Calculated properties

1. Pr₂Te₄O₁₁ (space group C2/c): revTPSS mean atomic volume 16 Å3/atom [measured: volume = 15.30 Å³/atom (diffraction)]